Computed values

Crystal  Space group  System  lab value  Theory  Result
MgCu₂P₂O₈  C2  neutral oxygen vacancy defect (Vac_O) (site 3 of 4), relative to the pure elements, supercell of 52 atoms  -  MACE-MPA-0+D3(BJ) (machine-learned potential)  defect formation energy 3.3 eV
Sn₄CdHg₃Se₈  R3m  -  -  rev-vdW-DF2  mixing enthalpy with respect to R3m SnHgSe₂ and R3m SnCdSe₂ 0.433 meV per atom
Ti₅ZnGa₂  I4/mmm  -  -  MACE-MPA-0 (machine-learned potential)  mean atomic volume 16 A^3/atom
CsIO3  Pmn21  -  CsIO3 (R3m): band gap 4.2 eV (powder)  r²SCAN+rVV10  calculated VBM–CBM gap 3.6 eV